Simulation summary

tetragonal SrHfO3 (I4/mcm), Br substituting for O (6-fold site), 1 in 18
functional: r2SCAN+rVV10
calculated largest eigenvalue gap in the neighborhood of the Fermi level: 4.475 eV
calculated occupied-unoccupied gap: 0.000 eV
observed: undoped SrHfO3 (cubic perovskite, Pm-3m): band gap = 6.1 eV

half-Heusler VRuSb (F-43m)
functional: CAM-B3LYP
calculated largest eigenvalue gap in the neighborhood of the Fermi level: 3.617 eV
calculated occupied-unoccupied gap: 3.617 eV

Mg2Zn5STe6 (R3m), neutral vacancy on the tellurium sublattice (VTe) (site 2 of 6), cell size N_atoms = 42
functional: HSE
calculated largest eigenvalue gap in the neighborhood of the Fermi level: 2.183 eV
calculated occupied-unoccupied gap: 2.183 eV

AgGaGeSe4 (I-4), neutral Ga vacancy, 56-atom cell
functional: HSE
calculated largest eigenvalue gap in the neighborhood of the Fermi level: 1.317 eV
calculated occupied-unoccupied gap: 1.317 eV
total spin magnetic moment of the cell: 1 μ_B
largest atomic spin magnetic moment: 0.289 μ_B
observed: undoped AgGaGeSe4 (tetragonal): band gap = 2.27 eV

YMoN3 (Cmcm)
functional: GGA-PBEsol
calculated largest eigenvalue gap in the neighborhood of the Fermi level: 0.636 eV
calculated occupied-unoccupied gap: 0.636 eV

MgCd2S2Se (Cm), neutral vacancy on the sulfur sublattice (VS) (site 4 of 4), cell size N_atoms = 36
functional: HSE
calculated largest eigenvalue gap in the neighborhood of the Fermi level: 2.323 eV
calculated occupied-unoccupied gap: 2.323 eV

GaAl6BN8 (F-43m), neutral native gallium interstitial (Ga(i)), cell size N_atoms = 32
functional: HSE
calculated largest eigenvalue gap in the neighborhood of the Fermi level: 2.857 eV
calculated occupied-unoccupied gap: 0.000 eV

Cd3HgZn3Te7 (Cm)
functional: HSE
calculated largest eigenvalue gap in the neighborhood of the Fermi level: 1.423 eV
calculated occupied-unoccupied gap: 1.423 eV

Ga2S2Te (I41md), boron dopant on a gallium site (BGa), substituted fraction x = 1/12
functional: HSEsol
calculated largest eigenvalue gap in the neighborhood of the Fermi level: 2.833 eV
calculated occupied-unoccupied gap: 2.833 eV

Al8P6AsSb (Amm2)
functional: HSE
calculated largest eigenvalue gap in the neighborhood of the Fermi level: 1.532 eV
calculated occupied-unoccupied gap: 1.532 eV

PtPbBi6I12 (R-3), bromine dopant on an iodine site (BrI) (3-fold site), substituted fraction x = 1/24
functional: r2SCANh
calculated largest eigenvalue gap in the neighborhood of the Fermi level: 1.881 eV
calculated occupied-unoccupied gap: 1.881 eV

SiGe (P4122)
functional: r²SCAN
calculated largest eigenvalue gap in the neighborhood of the Fermi level: 0.615 eV
calculated occupied-unoccupied gap: 0.615 eV
observed: Si0.5Ge0.5 (alloy, amorphous): optical gap = 1.45 eV (film, hydrogenated a-Si,Ge:H, about 50 at.% Ge, glow discharge, Tauc plot)

Rb2SnSb2 (Ibam), neutral Sn vacancy, 30-atom cell
functional: HSE
calculated largest eigenvalue gap in the neighborhood of the Fermi level: 0.805 eV
calculated occupied-unoccupied gap: 0.805 eV

monoclinic AlNbO4, hafnium dopant on an aluminum site (HfAl), 25% Hf doping
functional: DD-RSH-CAM
calculated largest eigenvalue gap in the neighborhood of the Fermi level: 3.936 eV
total spin magnetic moment of the cell: 1 μ_B
largest atomic spin magnetic moment: 0.766 μ_B

chalcopyrite ZnSiAs2, mercury dopant on a zinc site (HgZn), substituted fraction x = 1/16
functional: GGA-PBEsol
calculated largest eigenvalue gap in the neighborhood of the Fermi level: 1.014 eV
calculated occupied-unoccupied gap: 1.014 eV
observed: undoped ZnSiAs2 (I-42d): band gap = 1.74 eV (experimental pseudodirect gap quoted from Landolt-Börnstein)

ScAgSnS4 (Imma), germanium dopant on a tin site (GeSn), substituted fraction x = 1/4
functional: HISS
remark: doubtful
calculated largest eigenvalue gap in the neighborhood of the Fermi level: 1.206 eV

BPSe4 (P222), arsenic dopant on a selenium site (AsSe) (site 1 of 2), substituted fraction x = 1/32
functional: DD-r2SCANH
remark: doubtful
calculated largest eigenvalue gap in the neighborhood of the Fermi level: 1.459 eV

BaCuAs (I41md), phosphorus dopant on an arsenic site (PAs), substituted fraction x = 1/10
functional: r2SCAN+rVV10
calculated largest eigenvalue gap in the neighborhood of the Fermi level: 0.250 eV
calculated occupied-unoccupied gap: 0.250 eV

chalcopyrite ZnSiP2, magnesium dopant on a zinc site (MgZn), substituted fraction x = 1/8
functional: DD-RSH-CAM
remark: doubtful
calculated largest eigenvalue gap in the neighborhood of the Fermi level: 1.965 eV
observed: ZnSiP2 (chalcopyrite, I-42d): band gap = 2.13 eV (300 K, pseudodirect, undoped)

PtPdS4 (C2/m)
functional: r2SCAN+D3(BJ)
calculated largest eigenvalue gap in the neighborhood of the Fermi level: 0.663 eV
calculated occupied-unoccupied gap: 0.663 eV

HgGeSb2 (I-42d)
functional: HSE
remark: doubtful
calculated largest eigenvalue gap in the neighborhood of the Fermi level: 0.224 eV
calculated occupied-unoccupied gap: 0.224 eV

Mg2Cd4HgSe7 (R3m)
functional: HSE
calculated largest eigenvalue gap in the neighborhood of the Fermi level: 1.192 eV
calculated occupied-unoccupied gap: 1.192 eV

NaCu2H2Se2O10 (C2/m)
functional: B1WC
calculated largest eigenvalue gap in the neighborhood of the Fermi level: 1.170 eV
largest atomic spin magnetic moment: 0.400 μ_B

ZrGeSSe3 (Cmc21), yttrium dopant on a zirconium site (YZr), substituted fraction x = 1/6
functional: HSE06+D3(BJ)
calculated largest eigenvalue gap in the neighborhood of the Fermi level: 1.060 eV
calculated occupied-unoccupied gap: 0.000 eV